iron oxyhydroxide (FeO(OH)) [Cm] by r2SCAN+U -> max. atomic moment 3.93 μB, saturation magnetization 0.00 T, energy by which FM order is favored over the best competing order -159 meV per magnetic atom [observed: FeO(OH) (Pnma): ordered moment = 3.64 μB (for Fe, at 65 K, by neutron diffraction, on a powder); FeO(OH) (goethite, Pnma): saturation magnetisation = 0.0025 T (weak moment from uncompensated spins at vacancies)]
CsBi3F10 [Fm-3m] by HSE -> volume per atom 16 Å³/atom
RbLiCl2 [Cmcm] by r²SCAN -> ρ 2.53 g/cm^3, energy above the convex hull of competing phases -9 meV per atom, energy of cohesion 3.39 eV per atom
LiBe(CO3)F [R3] by HSE -> net spin moment 0.0 μB/atom